When MgZnO₂ in R3m, rhombohedral (-3% biaxial strain in the (0001) plane) is calculated with PBE, the lowest zone-center optical phonon frequency (negative if imaginary) is 107.4 cm-1, the mean electronic dielectric constant ε∞ is 3.766 and the mean long-wavelength refractive index is 1.941.
When Fe2CoPt in Cmcm is calculated with PBE, the D(E) averaged from about 0.2 eV below to about 0.2 eV above EF is 0.770 states/eV per atom, the spin polarisation near the Fermi level is -56.22 % and the largest atomic spin magnetic moment is 2.722 μB.
We ran PBEsol on TaMnPb2Si2 in C2/m and found that its cell parameter a is 8.884 Å, its b lattice parameter is 3.548 Å, its c-axis lattice parameter is 7.671 Å, its crystallographic density Dx is 10.17 g/cm³, its average nearest-neighbor distance is 2.697 Å and its cell angle beta (conventional cell) is 107.5 degrees.
When Hf₃TiO₈ in C222, orthorhombic (-1% biaxial strain in the (001) plane) is calculated with LDA+U (remark: doubtful), the hole effective mass mh* harmonically averaged over directions is 2.696 m0.
When HgV2S4 in Fd-3m is calculated with PBEsol, the crystallographic density Dx is 5.354 g/cm³, the average nearest-neighbor distance is 2.421 Å, the cell parameter a is 10.22 Å and the mean distance d_avg of the 6 nearest atoms from the V site is 2.410 Å.
We ran SCAN on PtPdSi2 in P21 (on the lattice of CoPdSi2) and found that its D(E) averaged from about 0.2 eV below to about 0.2 eV above EF is 0.235 states/eV per atom.
We ran LDA on Pb3ZrTi2O9 in P4mm (+1% uniaxial strain along [001], other dimensions held) and found that its electron effective mass m* is 0.78 m0.
When ZrMoN₂ in R3̄m, rhombohedral is calculated with PBE, the D(E) averaged from about 0.2 eV below to about 0.2 eV above EF is 0.533 states/eV per atom and the average Fermi velocity is 4.810 10⁵ m/s.
We ran Stillinger-Weber (force field) on Cd₃ZnTe₂Se₂ in Pm, monoclinic (-2.25% biaxial strain in the (001) plane) and found that its cell volume per atom is 29 Å³/atom.
We ran PBEsol on InAlN2 in P3m1 (+0.8% biaxial strain in the (0001) plane) and found that its lowest zone-center optical phonon frequency (negative if imaginary) is 145.1 cm-1.
We ran r²SCAN on Cs₂LiSbI₆ in Fm3̄m, cubic (at 6 GPa) and found that its calculated band gap is 1.7 eV.
When CdZn in Fd3̄m, cubic is calculated with LDA (VWN), the D(E) averaged from about 0.2 eV below to about 0.2 eV above EF is 0.362 states/eV per atom and the average Fermi velocity is 15.21 10⁵ m/s.
When ZrCl₄ in P2/c, monoclinic is calculated with GLLB-SC (remark: doubtful), the hole effective mass mh* harmonically averaged over directions is 1.990 m0.
We ran LDA on GeSi₃O₈ in C2/m, monoclinic (+2% uniaxial strain along [001]) and found that its longest center-to-vertex distance in the Si coordination polyhedron is 1.841 Å and its mean transverse strain ε_trans is -0.601 %.
We ran PBEsol on WVS₂Te₂ in P6̄m2, hexagonal and found that its D(E) averaged from about 0.2 eV below to about 0.2 eV above EF is 0.411 states/eV per atom, its spin polarisation near the Fermi level is -31.35 % and its largest atomic spin magnetic moment is 0.649 μB.
When SiGe in P3̄m1, trigonal is calculated with LDA (remark: without LO-TO splitting), the highest-frequency Γ mode without LO–TO splitting is 492 cm-1. In experiments on Si0.5Ge0.5 (diamond-type random alloy, Fd-3m), the highest zone-centre phonon is 490 cm⁻¹ (film, 300 K, Raman scattering).
We ran PBE on MnPtGa in P6₃/mmc, hexagonal (-2.4% biaxial strain in the (0001) plane) and found that its D(E) averaged from about 0.2 eV below to about 0.2 eV above EF is 0.529 states/eV per atom, its spin polarisation near the Fermi level is -39.94 % and its largest atomic spin magnetic moment is 3.141 μB.
We ran PBEsol on Be₂Ge in Fm3̄m, cubic (+2.25% biaxial strain in the (110) plane, other dimensions held) and found that its lowest zone-center optical phonon frequency (negative if imaginary) is 329.0 cm-1.
We ran LAK on WReO6 in P4/mmm and found that its D(E) averaged from about 0.2 eV below to about 0.2 eV above EF is 0.177 states/eV per atom.
We ran revPBE+D3(BJ) on Cu₃In₂GaSe₆ in P4̄m2, tetragonal (-0.5% biaxial strain in the (001) plane) and found that its cell volume per atom is 23 Å³/atom.
When Pb₂HfTiO₆ in Pmm2, orthorhombic (+1% biaxial strain in the (001) plane) is calculated with PBEsol, the out-of-plane strain normal to (001) is -1.189 %.
When PbCdI₄ in P3m1, trigonal is calculated with LDA, the hole effective mass mh* harmonically averaged over directions is 0.943 m0, the VRH shear modulus G is 8.62 GPa, the Hill-averaged Young's modulus is 22.34 GPa, the elastic stiffness c11 is 38.07 GPa and the elastic stiffness c12 is 15.38 GPa.
When Li2BiNbO6 in Fm-3m (on the lattice of Li2TaNbO6) is calculated with revTPSS (remark: doubtful), the hole effective mass mh* harmonically averaged over directions is 1.484 m0.
When cubic perovskite BaTiO₃ (+1.8% shear strain between [110] and [001]) is calculated with LDA, the electron effective mass m* is 0.55 m0. When unstrained BaTiO3 (P4mm) is measured, the electron mass is 6.5 m_e.